yttrium germanide YGe (P2₁/m, monoclinic) | PET-OMat-S (machine-learned potential) | mean atomic volume 23.0 Å³ per atom
InN (P-6m2) | HSE | mean atomic volume 12.9 Å³ per atom [measured: InN (P63mc): volume 15.39 Å³/atom (diffraction)]
ScBrI₂ (Cm, monoclinic) | rVV10 | mean atomic volume 41.2 Å³ per atom
sodium mercury fluoride Na₃HgF₆ (R3, rhombohedral) | HSE | mean atomic volume 14.7 Å³ per atom
Ti-W-Ir-Al compound TiWIrAl₃ (Amm2, orthorhombic) | GAM | mean atomic volume 14.8 Å³ per atom
C40 VSi₂ (P6₂22, hexagonal) | HISS | mean atomic volume 12.1 Å³ per atom [measured: volume 12.82 Å³/atom (diffraction)]
NbPtCuAl (F-43m) | DFT-LDA | mean atomic volume 14.4 Å³ per atom
Li-Ce-Bi compound Li₃CeBi₂ (P-3m1, trigonal), (10-10) plane strained biaxially by +0.75% | HSE | mean atomic volume 24.1 Å³ per atom [measured: unstrained Li3CeBi2 (P-3m1): volume 23.63 Å³/atom (200 K, diffraction)]
In₅N₂PSb₂ (Imm2, orthorhombic) | HSE | mean atomic volume 23.8 Å³ per atom
potassium mercury tin selenide K₂HgSnSe₄ (I-42m, tetragonal), (001) plane strained biaxially by -1.5% | HSE | mean atomic volume 28.8 Å³ per atom [measured: unstrained K2HgSnSe4 (I-42m): volume 28.27 Å³/atom (diffraction)]
Mo4S3Se2Te3 (P3m1) | rVV10 | mean atomic volume 22.1 Å³ per atom
Ti₃S₂Se₄ (P3m1, trigonal), (0001) plane strained biaxially by -0.5% | optB88-vdW | mean atomic volume 21.5 Å³ per atom
rock-salt ZnO (Fm-3m), +0.5% uniaxial strain along [001] | AM05 | mean atomic volume 9.7 Å³ per atom [measured: unstrained ZnO (P63mc): volume 11.90 Å³/atom (293 K, diffraction)]
chalcostibite CuSbS₂, [100] axis strained uniaxially by -1.5% | r²SCAN | mean atomic volume 20.8 Å³ per atom [measured: unstrained CuSbS2 (Pnma): volume 20.70 Å³/atom (diffraction)]
β-V₂N | HSE | mean atomic volume 10.1 Å³ per atom
barium magnesium hydride Ba₂MgH₆ (P-3m1, trigonal) | r²SCAN | mean atomic volume 14.0 Å³ per atom